crystal  symmetry  system  theory  remark  result  measured
Au2Cu2Sn  I4mm  -  HISS  -  atomic volume 16.6 A^3/atom  -
Ba2ScO3  Immm  +0.75% uniaxial strain along [001]  r2SCAN+SOC  -  DOS near E_F (about ±0.2 eV) 0.121 states/eV per atom; total energy per atom referenced to zero strain 0.414 meV/atom; applied uniaxial stress (σ > 0 for tension) 0.945 GPa  -
tetragonal HfTiN₂  No. 141  -  r2SCAN  -  phonon-limited in-plane resistivity ρ_ab at 300 K 25.03 μΩ·cm; c-axis ρ_e-ph at 300 K 32.95 μΩ·cm; electron-phonon coupling strength λ 1.023; electronic MFP λ_e (T = 300 K) 2.731 nm  -
rhombohedral Pt₂Cu₃  No. 166  under biaxial strain of +2.4% in the (0001) plane  PBEsol  -  lowest optical-branch frequency at the BZ center (negative for an imaginary mode) 50.36 cm⁻¹  -
tetragonal ScRh₂NiB  No. 123  -  rev-vdW-DF2  -  DOS near E_F (about ±0.2 eV) 0.061 states/eV per atom  -
tetragonal Ni₃Sb  No. 139  -  LDA  -  atomic volume 12.1 A^3/atom  Ni3Sb (Pmmn): volume = 13.02 Å³/atom (diffraction)
tetragonal LaAgSi  No. 109  keeping the LaZnSi lattice  HSE06  -  calculated E_gap 0.00 eV  -
cubic CuGaC₄P₄  No. 215  -  r2SCAN  -  density 1.730 g/cm^3; mean nearest-neighbour distance 1.658 Å; unit-cell edge length a 6.642 Å; average nearest-neighbor distance for phosphorus atoms 1.546 Å  -
orthorhombic AgAuIn₂Te₄  No. 42  -  r2SCAN  -  E_form -0.32 eV/atom  -
CaNiZn4  P-6m2  -  SevenNet-0 (machine-learned potential)  -  stiffness matrix element C44 24.48 GPa; Hill-averaged Poisson ratio 0.356; polycrystalline P-wave velocity 3.987 km/s; transverse wave speed c_T in a polycrystalline solid 1.883 km/s; Debye temperature derived from elastic moduli 246.2 K  -
Zn3S2Se  Pmn21  -  PBEsol  -  E_form -0.77 eV/atom  -
Pb4AsI5  C2/m  -  LDA  -  calculated E_gap 0.71 eV  -
antiperovskite Sc₃BIn  No. 221  -  LDA  -  atomic volume 19.2 A^3/atom  volume = 18.96 Å³/atom (diffraction)
Be2Zn3S2Te3  R3m  -  HSE06  -  E_form -0.62 eV/atom  -
ZrWN2  P-6  -  SCAN+rVV10  -  DOS near E_F (about ±0.4 eV) 0.166 states/eV per atom  -
tetragonal LaMnCoGe₂  No. 119  -  HSE06  -  DOS near E_F (about ±0.4 eV) 0.304 states/eV per atom; spin polarization near E_F -38.26 %; maximum local spin moment 4.158 μB  -
rhombohedral Sc₂PbS₄  No. 166  -  rVV10  without LO-TO splitting  highest phonon wavenumber at q = 0 (without LO–TO splitting) 309 cm⁻¹  -
cubic NbRhSb  No. 216  -  HISS  -  DOS near E_F (about ±0.4 eV) 0.579 states/eV per atom; spin polarization near E_F 86.75 %; maximum local spin moment 0.835 μB  -
monoclinic Ca₃Cd₂As₄  No. 12  keeping the Ca₃Cd₂P₄ lattice  r2SCAN  without LO-TO splitting  highest phonon wavenumber at q = 0 (without LO–TO splitting) 242 cm⁻¹  -
hexagonal Ta₃C₂As  No. 194  -  r2SCAN  -  calculated E_gap 0.00 eV  -
Al3B2P3As2  R3m  -0.75% biaxial strain in the (0001) plane  OFR2  -  total energy per atom referenced to zero strain 1.388 meV/atom; average in-plane stress (tensile positive) -1.539 GPa  -
tetragonal CoRhPt₄Al₆  No. 139  -  HISS  -  DOS near E_F (about ±0.4 eV) 0.221 states/eV per atom  -
rhombohedral MgSc₂C  No. 166  -  optB86b-vdW  -  calculated E_gap 0.00 eV  -
tetragonal ScZr₂HgN  No. 123  -  rev-vdW-DF2  -  DOS near E_F (about ±0.2 eV) 0.591 states/eV per atom  -
cubic RuSi  No. 216  -  PBEsol+DMFT  -  calculated E_gap 0.37 eV  RuSi (P213): band gap = 0.31 eV (activated resistivity)
tetragonal CaNiGe  No. 129  -  PBEsol  -  atomic volume 18.7 A^3/atom  -
tetragonal MoRu₂Ni₂  No. 107  -  r2SCAN  -  lowest optical-branch frequency at the BZ center (negative for an imaginary mode) 112.8 cm⁻¹  -
tetragonal Sc₂RuPd  No. 123  keeping the Sc₂RuNi lattice  HSE06  -  DOS near E_F (about ±0.2 eV) 0.207 states/eV per atom  -
tetragonal YNiGa₂Al₄  No. 123  -  MACE-MPA-0 (machine-learned potential)  without LO-TO splitting  highest phonon wavenumber at q = 0 (without LO–TO splitting) 328 cm⁻¹  -
rhombohedral AgAlS₂  No. 166  -2.4% uniaxial deformation along [11̄00]  r2SCAN  -  lowest optical-branch frequency at the BZ center (negative for an imaginary mode) 65.82 cm⁻¹  -
CuAl7  C2/m  -  HSE06  -  DOS near E_F (about ±0.2 eV) 0.308 states/eV per atom  -
HfZrVNi  P4mm  -  PET-OMat-S (machine-learned potential)  -  atomic volume 17.1 A^3/atom  -